First-principles data

1. Rb2Zn3(SeO3)4 in P21/c: AM05 a 14.170 angstrom, cell parameter along the b axis 7.333 angstrom, length of lattice vector c 15.140 angstrom, lattice angle β 95.38 degrees
2. orthorhombic Fe7C3 in Pnma: vdW-DF3-opt2 a 4.484 angstrom, cell parameter along the b axis 6.801 angstrom, length of lattice vector c 11.636 angstrom; vs lab value: a = 4.537, b = 6.892, c = 11.913 Å (diffraction, on the paper's own axes)
3. CaB4O7 in P21/c: vdW-DF-cx a 7.795 angstrom, cell parameter along the b axis 9.895 angstrom, length of lattice vector c 14.414 angstrom, lattice angle β 121.63 degrees
4. C40 TaSi2: r2SCAN+D3 a 4.752 angstrom, length of lattice vector c 6.530 angstrom; vs lab value: a = 4.773, c = 6.552 Å (CrSi2 type)
5. intermetallic Sc5Sn3 in P63/mcm: HSE06+D3 a 8.280 angstrom, length of lattice vector c 5.944 angstrom; vs lab value: a = 8.35, c = 6.055 Å (diffraction)
6. Th3P4-type Hf3N4: PBE+D3 a 6.680 angstrom; vs lab value: a = 6.702 Å (powder)
7. α-Na2IrO3: BLYP a 5.595 angstrom, cell parameter along the b axis 9.666 angstrom, length of lattice vector c 5.691 angstrom, lattice angle β 109.64 degrees; vs lab value: a = 5.427, b = 9.395, c = 5.614 Å (monoclinic honeycomb, single crystal, x-ray diffraction, on the paper's own axes)
8. cubic Laves phase LuAl2: r2SCAN a 7.703 angstrom; vs lab value: a = 7.742 Å (powder XRD)
9. Li2MoO3(TeO3) in P21/c: HSE06+D3 a 5.305 angstrom, cell parameter along the b axis 12.851 angstrom, length of lattice vector c 8.305 angstrom, lattice angle β 124.79 degrees
10. intermetallic TmAu3 in Pmmn: r2SCAN+D4 a 4.949 angstrom, cell parameter along the b axis 6.037 angstrom, length of lattice vector c 5.072 angstrom; vs lab value: a = 5.068, b = 6.03, c = 4.93 Å (diffraction, on the paper's own axes)
11. niobium silicide (Nb5Si3) in I4/mcm: r2SCAN-L a 6.585 angstrom, length of lattice vector c 11.890 angstrom; vs lab value: a = 6.571, c = 11.889 Å (α, Cr5B3 type)
12. Y2Mo4O15 in P21/c: r2SCAN+rVV10 a 6.747 angstrom, cell parameter along the b axis 9.588 angstrom, length of lattice vector c 10.484 angstrom, lattice angle β 105.64 degrees; vs lab value: a = 6.811, b = 9.583, c = 10.512 Å (monoclinic, single crystal, 293 K, single-crystal X-ray diffraction, on the paper's own axes)